Calculations on BaCdO2 (P3121) with HSE yield an average volume per atom of 19.7 Å^3/atom. Experiment gives BaCdO2 (Pnma) a volume of 16.86 Å³/atom (diffraction).